InGa3Se3S in P3m1, -2% biaxial strain in the (0001) plane by PET-OMat-S+D3(BJ) (machine-learned potential) → wavenumber of the lowest-lying optical phonon at the Brillouin zone centre (negative if imaginary) 19.14 cm-1
WC-type vanadium nitride by GFN1-xTB (tight binding) (remark: without LO-TO splitting) → highest phonon wavenumber at q = 0 (without LO–TO splitting) 407 cm-1
AlCu in Pm-3m by PBEsol → mean atomic volume 12.9 Å^3/atom [experiment: AlCu (C2/m): volume = 14.03 Å³/atom (diffraction)]
rutile WO2 in P42/mnm by PBE (remark: doubtful) → DOS near E_F (about ±0.4 eV) 0.263 states/eV per atom
CaF2-type cobalt disilicide, applied [110]–[001] shear of +2.25% by GFN1-xTB (tight binding) → strain-induced change in total energy 1.279 meV atom⁻¹, τ_shear 1.254 GPa
SnAgNi2 in Fm-3m, (110) biaxial strain, ε = +1.2% by PBEsol → mean atomic volume 14.3 Å^3/atom
cubic molybdenum monocarbide by PBE → elastic tensor component C44 119.2 GPa, Voigt-Reuss-Hill Poisson ratio ν_VRH 0.294, polycrystalline longitudinal sound velocity 7.979 km s⁻¹, aggregate shear-wave velocity V_S 4.308 km s⁻¹, Θ_D (elastic) 655.3 K [experiment: MoC (hexagonal): Poisson's ratio = 0.204; MoC (phase not stated): Debye temperature = 620 K]
AlGa2PAs2 in P3m1, (0001) biaxial strain, ε = -0.5% by PBE → strain perpendicular to the (0001) plane 0.222 %
Mo3HfTe8 in Pm by r2SCAN → DOS near E_F (about ±0.4 eV) 0.467 states/eV per atom
HfTi2VO8 in Pmmm, +5.4% shear strain between [010] and [001] by PBE+U → net spin moment 0.08 μB per atom
Al2Ga3InN6 in P3m1, (0001) biaxial strain, ε = -1.5% by PBEsol → calculated lowest direct band-gap energy E_dir 0.947 eV
Ge3Si11 in Imm2, at 3 GPa by Tersoff (force field) → mean atomic volume 19.9 Å^3/atom